Within r2SCAN, Ag2LiPb in Fm-3m is found to have an average volume per atom of 20 A^3/atom.
ordered W0.5Mo0.5 in Ama2 ((010) biaxial strain, ε = +0.8%) was studied in PBEsol, where its average volume per atom equals 16 A^3/atom.
ordered GeSb2Se1.5Te2.5 in R3m was studied in rev-vdW-DF2, where its average volume per atom equals 28 A^3/atom.
Within MACE-MPA-0 (machine-learned potential), HfZr4N5 in C2/m is found to have an average volume per atom of 12 A^3/atom.
KNaO in F-43m (under 10 GPa pressure) was studied in PBE+D3(BJ), where its average volume per atom equals 15 A^3/atom.
SiGe3 in P63mc was studied in PBEsol, where its average volume per atom equals 22 A^3/atom.
Hf2TiNbN4 in R3m was studied in r2SCAN, where its average volume per atom equals 11 A^3/atom.
Within PBE, I6Li2PbSn in P4/m is found to have an average volume per atom of 45 A^3/atom.
Co3Fe3Pt2 in P-4m2 was studied in PET-OMat-S (machine-learned potential), where its average volume per atom equals 13 A^3/atom.
B3N2P in P3m1 was studied in GFN1-xTB (tight binding), where its average volume per atom equals 8 A^3/atom.
Within PET-OMAD-S+D3(BJ) (machine-learned potential), KTaO3 in Pm-3m is found to have an average volume per atom of 12 A^3/atom. When KTaO3 (Pm-3m) is measured, the volume is 12.69 Å³/atom (298 K, diffraction).
tin tetrachloride (SnCl4) in P2/c was studied in vdW-DF-cx, where its average volume per atom equals 27 A^3/atom.
La2GaAlO6 in R-3 was studied in SevenNet-0+D3(BJ) (machine-learned potential), where its average volume per atom equals 11 A^3/atom.
Within GFN1-xTB (tight binding), CSi3 in R3m (remark: doubtful: it relaxed to a cell whose proportions differ from the given one's by over 8%) is found to have an average volume per atom of 16 A^3/atom.
Within r2SCAN, chalcopyrite zinc tin arsenide is found to have an average volume per atom of 25 A^3/atom. Measurements on ZnSnAs2 (I-42d) find a volume of 25.04 Å³/atom (diffraction).
Within PBEsol, Cs2CuNbSe4 in Fddd (+3% uniaxial strain along [001]) is found to have an average volume per atom of 33 A^3/atom. Measurements on unstrained Cs2CuNbSe4 (Fddd) find a volume of 33.39 Å³/atom (293 K, diffraction).
Within PBE+U, AlNiO4V in Imma is found to have an average volume per atom of 10 A^3/atom.
HfWMo2N4 in P2/m (+0.5% biaxial strain in the (100) plane) was studied in PBE, where its average volume per atom equals 11 A^3/atom.
Within PBE, magnesium orthogermanate (Mg2GeO4) in P-3m1 ((0001) biaxial strain, ε = -0.5%) is found to have an average volume per atom of 11 A^3/atom. Measurements on unstrained Mg2GeO4 (Fd-3m) find a volume of 10.01 Å³/atom (diffraction).
Within PBE+D3(BJ), ordered In0.5Ga0.5S0.25Se0.75 in P3m1 ((0001) biaxial strain, ε = -1%) is found to have an average volume per atom of 26 A^3/atom.
Within PBEsol, chalcopyrite ZnSnP2 in I-42d (-3% uniaxial strain along [001]) is found to have an average volume per atom of 22 A^3/atom.
Within LDA, CuIr3TaW in R3m is found to have an average volume per atom of 15 A^3/atom.
ordered W0.6Mo0.4Si2 in Fmmm was studied in r2SCAN, where its average volume per atom equals 13 A^3/atom.
Within PBEsol, cubic tungsten trioxide (+2% [001] uniaxial strain) is found to have an average volume per atom of 14 A^3/atom. Experiment gives unstrained WO3 (P21/c) a volume of 13.24 Å³/atom (diffraction).
Within PBEsol, wurtzite cadmium oxide is found to have an average volume per atom of 16 A^3/atom. Measurements on CdO (Fm-3m) find a volume of 12.94 Å³/atom (diffraction).
Within WC, calcite-type indium borate is found to have an average volume per atom of 10 A^3/atom. Measurements on InBO3 (R-3c) find a volume of 10.36 Å³/atom (296 K, diffraction).
Au2IrPt in P-6m2 was studied in LDA, where its average volume per atom equals 16 A^3/atom.
C4Hf3Mo3Si2 in P-3m1 was studied in SevenNet-l3i5 (machine-learned potential), where its average volume per atom equals 13 A^3/atom.
Within PET-OMat-S (machine-learned potential), GdHgMgPt in F-43m is found to have an average volume per atom of 21 A^3/atom.
Ti2RuIrO8 in Cmm2 was studied in PBE, where its average volume per atom equals 11 A^3/atom.
Within rSCAN, nickel antimonide (NiSb) in Fm-3m is found to have an average volume per atom of 18 A^3/atom. Measurements on NiSb (P63/mmc) find a volume of 17.28 Å³/atom (diffraction).
Ga3AlAs4 in Cm (+3% uniaxial strain along [001]) was studied in GFN1-xTB (tight binding), where its average volume per atom equals 24 A^3/atom.